- Y<sub>2</sub>O<sub>3</sub> (yttrium oxide) (P6/mmm, No. 191), starting from the P321 structure: PBEsol calculated lowest direct band-gap energy E<sub>dir</sub> 2.129 eV; vs measured: Y2O3 (Ia-3): optical gap = 5.61 eV (polycrystal, Tauc analysis of the UV absorption edge)